Calculated properties

formula; space group; measured; theory; V/N [A^3/atom]
ordered Hf₀.₅Ti₀.₅V₂H₄; I4̄; -; DFT (r2SCAN); 7.8
AgPbSn; Fmmm; -; MACE-MPA-0 (machine-learned potential); 25.6
ordered InAl₀.₅Ga₀.₅S₃; R3; -; PET-MAD-S 1.6 (machine-learned potential); 19.8
ordered Hf₀.₅Ti₀.₅NBr; P2₁/m; -; PBE+D3(BJ); 19.7
CuMgZnGaS₄; I4̄; -; SevenNet-0 (machine-learned potential); 20.3
trirutile-type MgBi₂O₆; -; -; DFT (PBEsol); 12.8
ordered Sn₀.₅Ge₀.₅O₂; Pmmm; -; DFT (r2SCAN); 10.8
ordered Cd₀.₅Hg₀.₅Te; P4̄m2; -; RPBE; 38.3
tetragonal SZO; I4/mcm; SrZrO3 (Pnma): volume = 13.79 Å³/atom (diffraction); MACE-MPA-0+D3(BJ) (machine-learned potential); 14.2
AlB3SbAs3; R3m; -; PET-OMAD-S+D3(BJ) (machine-learned potential); 16.5
Mg₂AgZn; Fm3̄m; -; DFT (PBE); 18.3
Nb2Mo2Se5S; Pm; -; DFT (r2SCAN); 19.7
TiTaNi₂Al₄; Pmm2; -; RPBE; 15.0
RuNi₂Al₃; Cmmm; -; DFT (r2SCAN); 12.3
CsPbI₂Br; P4/mmm; CsPbI2Br (P21/m): volume = 48.16 Å³/atom (295 K, diffraction); DFT (PBEsol); 45.8
PdGa₂Al₂Ge; R3m; -; MACE-MPA-0 (machine-learned potential); 18.7
Mo₄SOSe₃Te₃; Pm; -; rev-vdW-DF2; 21.3
Ir₃RuRh₆Ni₂Al₁₂; Fmm2; -; DFT (PBE); 13.4
InBP₂; R3m; -; DFT (PBE); 18.5
ordered Sc₀.₄In₀.₄Ga₀.₂N; Cm; -; DFT (r2SCAN); 11.5
ordered AgAsS₁.₅Te₀.₅Se; Cm; -; DFT (PBE); 28.4
HfSnO4; C2/m; -; SevenNet-0 (machine-learned potential); 14.2
Cd₃Hg₃S₃Te₂Se; P31m; -; Stillinger-Weber (force field); 28.2
WC-type molybdenum mononitride; P6̄m2; MoN (P63mc): volume = 10.01 Å³/atom (diffraction); PET-OMAD-S (machine-learned potential); 9.9